First-principles data

YRu2P2 (I4/mmm)
functional: TM
volume: 15.3 Å³/atom

Al4TeSe2S (Pm, monoclinic)
functional: r²SCAN+D3(BJ)
volume: 26.0 Å³/atom

Sn5GeSi3C (Cm, monoclinic)
functional: HISS
energy of mixing from Sn5GeSi4 and Sn5GeC4 in the Imm2 structure: 62.97 meV/atom

InSeF (P63mc)
functional: rMGGAC
mean electron effective mass: 0.13 m_e

Al2AgSc3 (P4/mmm, tetragonal)
functional: HSE06
volume: 19.7 Å³/atom

Ag2LiRhH6 (Fm-3m)
functional: LDA
highest zone-centre vibration of the computed cell: 2120 cm⁻¹
Poisson's ratio (Hill average): 0.435
longitudinal speed of sound in a polycrystal: 3.949 km/s
transverse speed of sound in a polycrystal: 1.342 km/s
elastic Debye temperature: 226.4 K

V2ZrTa2N5 (P3m1, trigonal)
functional: PBEsol
formation energy: -1.30 eV/atom

tin(IV) oxide (Pnma, orthorhombic)
functional: r²SCAN+D3(BJ)-ATM
volume: 11.5 Å³/atom
measured: SnO2 (P42/mnm): volume 11.92 Å³/atom (diffraction)

WHf2Zr (P4/mmm, tetragonal)
functional: HSE06
calculated band gap: 0.00 eV

Nb6CN2 (P-31m, trigonal)
functional: PBEsol
formation energy: -0.91 eV/atom

β-gallium mononitride
functional: Stillinger-Weber (force field)
volume: 11.5 Å³/atom
measured: GaN (P63mc): volume 11.52 Å³/atom (diffraction)

wurtzite zinc telluride (P63mc, hexagonal)
functional: PET-OMat-S+D3(BJ) (machine-learned potential)
volume: 28.2 Å³/atom
measured: volume 27.59 Å³/atom (diffraction)

GaHg2CuTe2S2 (C2, monoclinic)
functional: PET-OMat-S (machine-learned potential)
formation energy: -0.26 eV/atom

Sn2FeLiO6 (R3, rhombohedral)
functional: r²SCAN+rVV10
remark: not the ground state
net magnetic moment: 0.50 μB/atom

InAlS2 (C2/c)
functional: PBEsol
remark: doubtful
mean electronic relative permittivity: 9.778
long-wavelength refractive index (mean over directions): 3.127

TaLuSe4 (P2/c, monoclinic)
functional: r2SCAN
mean electron effective mass: 1.22 m_e